- Al5CoNi4 [#156], at 4 gigapascals: EAM (force field) V/N 12 Å^3/atom
- MoO12W3 [#8]: DFT-LDA V/N 14 Å^3/atom
- PtS6Se2W3 [#156]: GFN1-xTB (tight binding) V/N 17 Å^3/atom
- CoHf2V3 [#166], at 10 gigapascals: r2SCAN meta-GGA V/N 15 Å^3/atom
- GaIn2N3 [#115]: PET-OMAD-S+D3(BJ) (machine-learned potential) V/N 14 Å^3/atom
- Ga4SbAs3 [P63mc]: HSE06 hybrid DFT V/N 24 Å^3/atom
- InMg4Pd3 [#123]: DFT (PBEsol) V/N 17 Å^3/atom
- Mg4Mo3WN8 [Imm2]: MACE-MPA-0 (machine-learned potential) V/N 10 Å^3/atom
- cobalt monogermanide [#194], relaxed from P63/mmc: r²SCAN+rVV10 V/N 13 Å^3/atom
- Ca3Cu4Sr [#156]: r2SCAN meta-GGA V/N 28 Å^3/atom
- WSe2 [P-6m2], at 4 GPa: PET-OMAD-S+D3(BJ) (machine-learned potential) V/N 19 Å^3/atom [experiment: WSe2 (P63/mmc) at ambient pressure: volume = 20.26 Å³/atom (diffraction)]
- Zr2OsCo [R-3m], +3% biaxial strain in the (110) plane: r2SCAN meta-GGA (remark: not the ground state) V/N 18 Å^3/atom
- Ba5Cd5Zn [#38]: SevenNet-0 (machine-learned potential) V/N 37 Å^3/atom
- Co3FePt [#11]: DFT (PBEsol) V/N 12 Å^3/atom
- AgAlSe2O8 [C2/m], at 2 GPa: HSE06 hybrid DFT V/N 13 Å^3/atom
- Fe6Cu3PdNi2 [P4/mmm]: r2SCAN meta-GGA V/N 12 Å^3/atom
- HfSSe [#12], at 3 gigapascals: PET-OMat-S+D3(BJ) (machine-learned potential) V/N 22 Å^3/atom
- chalcopyrite zinc silicon arsenide [#122], +1.2% uniaxial deformation along [001]: DFT (PBEsol) V/N 21 Å^3/atom
- Cs2RbNbOF5 [I4mm], +1% biaxial strain in the (100) plane: DFT-LDA V/N 19 Å^3/atom
- Al5As4Sb [#44], (001) biaxial strain, ε = +1.2%: GFN1-xTB (tight binding) V/N 23 Å^3/atom
- AgAu2Ta3Zn6 [#65]: DFT-LDA V/N 15 Å^3/atom
- CoRh3Sc2Sn2 [#69], +3% uniaxial deformation along [100]: r²SCAN+rVV10 V/N 16 Å^3/atom
- C2Nb3P2Sc [#156]: HSE06 hybrid DFT V/N 14 Å^3/atom
- CGe3Si2 [#8]: r2SCAN meta-GGA V/N 17 Å^3/atom
- B20 manganese monosilicide: DFT (PBEsol) V/N 11 Å^3/atom [experiment: volume = 11.84 Å³/atom (diffraction)]
- TiTaO4 [I-4m2], +0.8% biaxial strain in the (001) plane: MACE-MPA-0 (machine-learned potential) V/N 13 Å^3/atom
- CsCl-type indium monotelluride: PET-MAD-S 1.6 (machine-learned potential) V/N 28 Å^3/atom [experiment: InTe (Fm-3m): volume = 29.22 Å³/atom (diffraction)]
- Al2GeSe [#122], at 4 gigapascals: SCAN V/N 22 Å^3/atom
- D019 Ti3In [P63/mmc], +0.5% biaxial strain in the (0001) plane: DFT (PBEsol) V/N 18 Å^3/atom
- Cu4HgSe6Sn2Te2Zn [#8], -3% uniaxial deformation along [010]: DFT (PBEsol) V/N 24 Å^3/atom
- MoPd4 [#166]: MACE-MPA-0 (machine-learned potential) V/N 15 Å^3/atom
- copper(I) dicyanamide [#62], at 8 gigapascals: DFT (PBEsol) V/N 10 Å^3/atom